First-principles data

At the r2SCAN level, jadeite (NaAlSi2O6) in C2/c, #15 (+1.5% equibiaxial strain in (001)) shows a hole mass (harmonic mean over directions) of 2.502 m_e, an energy relative to the unstrained cell of 3.581 meV/atom and a mean in-plane stress, positive in tension of 3.904 GPa.
According to PBE, ScZrCu2 in Pm, #6 has a volume of 17.8 Å³/atom.
According to GFN1-xTB (tight binding), wurtzite GaP in P63mc, #186 has a volume of 22.5 Å³/atom. As measured, GaP (F-43m) has a volume of 20.24 Å³/atom (diffraction).
According to GW (G₀W₀@PBE), marcasite-type RuAs2 (+0.8% equibiaxial strain in (001)) has a computed band gap of 0.80 eV. In experiments on unstrained RuAs2 (Pnnm), the optical gap is 0.8 eV (powder, 295 K, approximate, diffuse reflectance).